{"compound": "NiCuAl", "space_group": "Imm2", "method": "LDA", "mean atomic volume [Å3/atom]": 11.3}
{"compound": "MgCdHg2Se4", "space_group": "I-42m", "system": "-1.6% uniaxial deformation along [100]", "method": "HSE", "mean atomic volume [Å3/atom]": 28.5}
{"compound": "NbRhBi", "space_group": "F-43m", "method": "PET-OMat-S (machine-learned potential)", "mean atomic volume [Å3/atom]": 21.5}
{"compound": "Pt5AuIn2", "space_group": "I4/mmm", "method": "r2SCAN+SOC", "mean atomic volume [Å3/atom]": 16.4}
{"compound": "CdSb2", "space_group": "I4_122", "system": "biaxial ε∥ = -0.75%, (110) plane", "method": "LDA", "mean atomic volume [Å3/atom]": 29.7}
{"compound": "mohite (dicopper tin trisulfide)", "system": "+0.5% uniaxial deformation along [001]", "method": "GGA-PBEsol", "mean atomic volume [Å3/atom]": 19.6, "measured": "unstrained Cu2SnS3 (Cc): volume = 20.11 Å³/atom (diffraction)"}
{"compound": "MgLi2SiTe4", "space_group": "I-42m", "system": "-1% uniaxial deformation along [100]", "method": "MACE-MPA-0 (machine-learned potential)", "mean atomic volume [Å3/atom]": 30.8}
{"compound": "K4SSe", "space_group": "C2/m", "method": "r2SCAN+rVV10", "mean atomic volume [Å3/atom]": 29.3}